Li-Pt compound LiPt7 in Fm-3m
functional: r2SCAN with the coupling to phonons
Sommerfeld coefficient γ in r2SCAN: 32.57 mJ/(mol K²)

Zn3BeO4 (zinc beryllium oxide) in I-42m, temperature: 300
functional: GGA-PBEsol
lattice thermal conductivity in its best direction at 300 K by the Boltzmann equation in PBEsol: 22.70 W/(m K)
mean lattice thermal conductivity with one isotope of each element at 300 K by the Boltzmann equation in PBEsol: 23.69 W/(m K)
share of the heat-carrying phonons' scattering that is by four-phonon collisions at 300 K by the Boltzmann equation in PBEsol: 7.1 %
free path beyond which half of the heat is carried at 300 K by the Boltzmann equation in PBEsol: 134.1 nm
lattice thermal conductivity along a at 300 K by the Boltzmann equation in PBEsol: 22.70 W/(m K)
lattice thermal conductivity along b at 300 K by the Boltzmann equation in PBEsol: 22.70 W/(m K)

CaNiAs2O7 in P-1
functional: r2SCAN+U
bulk modulus: 85 GPa

AgPtF6 (silver platinum fluoride) in P-1
functional: Boltzmann equation in r2SCAN
share of the lattice thermal conductivity that is tunnelling between modes at 300 K by the Boltzmann equation in r2SCAN: 20.21 %
mean width of the phonons, as a share of their frequency, at 300 K by the Boltzmann equation in r2SCAN: 4.91 %

CaCoN in P42/mmc
functional: Boltzmann equation in r2SCAN
share of the lattice thermal conductivity that is tunnelling between modes at 300 K by the Boltzmann equation in r2SCAN: 1.77 %
mean width of the phonons, as a share of their frequency, at 300 K by the Boltzmann equation in r2SCAN: 1.02 %

MgMnTiO4 (magnesium manganese titanium oxide) in Imma
functional: r²SCAN
computed least direct gap: 0.24 eV

ordered ZnTe0.25Se0.75 in R3m, (11-20) surface
functional: r2SCAN+rVV10
ionization potential: 5.61 eV

ScTaC2 in R-3m
functional: r²SCAN
shear modulus: 189 GPa
Young's modulus: 450 GPa

Ruddlesden–Popper Sr4Ti3O10
functional: HSE
computed least direct gap: 3.73 eV
density: 5.10 g/cm³
energy above competing phases: -1 meV/atom

CuSbS2 in Pnma
functional: Boltzmann equation in r2SCAN+rVV10
share of the lattice thermal conductivity that is tunnelling between modes at 300 K by the Boltzmann equation in r2SCAN: 4.00 %
ratio of the best direction's lattice thermal conductivity to the worst's at 300 K by the Boltzmann equation in r2SCAN: 2.37
lattice thermal conductivity in r2SCAN with dispersion forces at 300 K in the worst direction: 2.03 W/(m K)
mean width of the phonons, as a share of their frequency, in r2SCAN with dispersion forces at 300 K: 3.5 %
mean lattice thermal conductivity at 300 K by the Boltzmann equation in r2SCAN: 3.48 W/(m K)
lab value: thermal conductivity = 1.5 W/(m K) (300 K)

AgZn2GaS4 (silver zinc gallium sulfide) in I-42m
functional: HSE
remark: without LO-TO splitting
highest zone-center phonon frequency: 360 cm⁻¹

BaGa2H2 (barium gallium hydride) in P-3m1
functional: r²SCAN
formation energy: -0.56 eV per atom

ordered Cd0.2Zn0.8Se in I-4m2
functional: r2SCAN+rVV10
lattice thermal conductivity along a at 300 K by the Boltzmann equation in r2SCAN: 8.13 W/(m K)
lattice thermal conductivity along b at 300 K by the Boltzmann equation in r2SCAN: 8.13 W/(m K)
lattice thermal conductivity along c at 300 K by the Boltzmann equation in r2SCAN: 5.03 W/(m K)
free path beyond which half of the heat is carried at 300 K by the Boltzmann equation in r2SCAN: 78.9 nm
mean lattice thermal conductivity with one isotope of each element at 300 K by the Boltzmann equation in r2SCAN: 7.30 W/(m K)
share of the heat-carrying phonons' scattering that is by four-phonon collisions at 300 K by the Boltzmann equation in r2SCAN: 20.0 %

HfTeS in P3m1
functional: r2SCAN+rVV10
spin polarisation of the current, negative for the minority spin: 0.00 %
root-mean-square Fermi velocity: 2.17 10⁵ m/s
lowest plasma frequency of any direction: 0.11 eV
resistivity times mean free path, along the best axis: 921.5 10⁻¹⁶ Ω m²
plasma frequency along a: 0.37 eV
plasma frequency along b: 0.37 eV

MgFe2O4 (magnesium iron oxide) in Fd-3m, (100) surface
functional: r²SCAN
surface energy: 1.06 J/m²

NiIrSi (nickel iridium silicide) in F-43m, (311) surface, spin polarization neglected
functional: r²SCAN
surface energy: 2.40 J/m²

LaMoN3 in C2/c
functional: HSE
net magnetic moment: 0.00 μB per atom

SrPd2Zn2 in I4/mmm
functional: r²SCAN
bulk modulus: 79 GPa

ZnCo3Fe8O16 (zinc cobalt iron oxide) in P1
functional: r2SCAN+U
formation energy: -1.62 eV per atom

zircon-type ZrSiO4
functional: HSE06, of the electrons alone, at long wavelengths
birefringence: 0.057
refractive index: 1.918
lab value: size of the birefringence = 0.059 (zircon, at 589 nm, high type), refractive index = 1.92 (zircon, visible light)

Bi6FeNb3O18 (bismuth iron niobium oxide) in P1, (10-3) surface
functional: r²SCAN
remark: perhaps lowered by a distortion
surface energy: 0.85 J/m²

Hg2CdSe2S in Cmc21, (100) surface
functional: r2SCAN+rVV10
ionization potential: 5.89 eV

ErFe2Co2B (erbium iron cobalt boride) in Cmm2
functional: r²SCAN
volume: 12.7 Å³ per atom

SrZrSe3 (strontium zirconium selenide) in Pnma
functional: strained cells' levels (r2SCAN, without spin-orbit coupling)
holes' deformation potential: 1.2 eV